Calculated properties

Formula & Symmetry & Case & measured & Method & Result \\
\hline
(100) rock-salt zirconium mononitride surface & Fm-3m, no. 225 & slab: large & - & RPBE & E_ads(H) from RPBE -0.02 eV \\
LaNi4O(AsO3)(AsO4)2 & P1, no. 1 & - & - & r2SCAN & mean atomic volume 12 Å³/atom \\
(102) CoSb2-type iridium dinitride surface & - & - & - & r2SCAN & γ_surf 2.1 J/m^2 \\
Ba5Bi5O13 & C2, no. 5 & interstitial H & - & the study of a defect (r²SCAN, against HSE06's band edges) & mid-gap defect formation energy in the most favourable chemical-potential limit 0.15 eV \\
(001) LiV2N3 surface & Cmcm, no. 63 & - & - & r2SCAN & γ_surf 0.6 J/m^2 \\
orthorhombic perovskite calcium titanium oxide & - & put: acceptor, on: cation, density: 19, kelvin: 700, level: r2scan & - & py-sc-fermi, on r²SCAN's energies and band edges & log10 valence-band hole density (cm⁻³, T = 700 K) 15.1; EF − EV at 700 K 0.87 eV \\
Sc24In7SbS48 & R3, no. 146 & - & - & r²SCANh & mean atomic volume 21 Å³/atom \\
rhombohedral gallium trifluoride & - & - & volume 11.77 Å³/atom (293 K, diffraction) & r2SCAN & mean atomic volume 12 Å³/atom \\